Simulation summary

compound, space group, functional, volume [Å³ per atom], measured
ScTa5C5, C2/m, DFT-r2SCAN, 12, -
CaGa2S4, Fddd, r2SCANh, 22, "CaGa2S4 (P21/c): volume = 22.55 Å³/atom (270 K, diffraction)"
SrHgS2, R-3m, DFT-HSE06, 34, -
rubidium tellurite (Rb2TeO3), C2/m, PBE0, 24, volume = 22.73 Å³/atom (diffraction)
Ca4YTe5, I4/mmm, r2SCAN+rVV10, 31, -
Nd2RhAg, P2_1/m, DFT-r2SCAN, 25, -
Ti2ReTc, Fm-3m, DFT-r2SCAN, 15, -
AgCd2InS4, I-42m, r2SCAN+rVV10, 25, -
Bi2Sn2Te5, P-3m1, HSEsol, 33, -
HgPt2S3, P-3m1, DFT-r2SCAN, 19, -
Tm2Cr2C3, C2/m, DFT-r2SCAN, 13, -
ScSn2, I4_1/amd, DFT-r2SCAN, 24, -
HoFeCo, Imma, DFT-r2SCAN, 16, -
PtAu2Sn4, C2/m, r2SCAN+rVV10, 23, -
Sc3PbS, Pnma, DFT-r2SCAN, 22, -
SrSbSe2F, P4/nmm, r2SCAN+rVV10, 24, -
AgInGeS4, I-4, r2SCAN+rVV10, 24, -
RhTe6I3, R-3c, HSE06+D3, 32, -
ZrSnSe4, P-3m1, optB86b-vdW, 26, -
ordered GaSb0.125As0.875, F-43m, r2SCAN+rVV10, 23, -
Th3P4-type La3Te4, -, DFT-PBEsol, 31, volume = 31.88 Å³/atom (diffraction)
Heusler Rh2MnGe, Fm-3m, DFT-r2SCAN, 14, -
Ta2BC, Cmcm, DFT-r2SCAN, 11, -
CaCu5-type YCu5, P6/mmm, r2SCAN+rVV10, 14, volume = 14.76 Å³/atom (diffraction)